{"compound": "half-Heusler LiInSn", "space_group": "F-43m", "method": "PBEsol", "remark": "doubtful", "N(E) within ~0.2 eV of EF [states/eV per atom]": 0.065}
{"compound": "Al3GaN4", "space_group": "Pm-3m", "system": "at 8 GPa", "method": "PBEsol", "remark": "without LO-TO splitting", "highest Γ-point phonon frequency [cm^-1]": 703}
{"compound": "rhombohedral antimony", "space_group": "R-3m", "method": "r²SCAN", "remark": "doubtful", "ΔE relative to Pm-3m [meV per atom]": -74.44}
{"compound": "bilayer Ruddlesden–Popper La3Ni2O7", "space_group": "Cmcm", "method": "r²SCAN", "max. atomic spin moment ms [μB]": 1.360, "experimental value": "ordered moment = 0.66 μB (powder, for Ni, 4 K, muon spin rotation)"}
{"compound": "lanthanum scandate", "space_group": "P3m1", "method": "PBEsol0", "calculated lowest direct bandgap [eV]": 5.950, "experimental value": "LaScO3 (Pnma): band gap = 6.0 eV (onset of optical conductivity)"}
{"compound": "Ga2 S1 Se1", "system": "free-standing 2D crystal", "method": "PBE0@PBE", "calculated lowest direct bandgap [eV]": 3.636}
{"compound": "Cd4 S1 Se3", "space_group": "P4/mmm", "method": "SCAN", "remark": "doubtful", "N(E) within ~0.2 eV of EF [states/eV per atom]": 0.048}
{"compound": "Mo1 Re1 Se4", "space_group": "P-6m2", "method": "r²SCAN", "N(E) within ~0.2 eV of EF [states/eV per atom]": 0.550}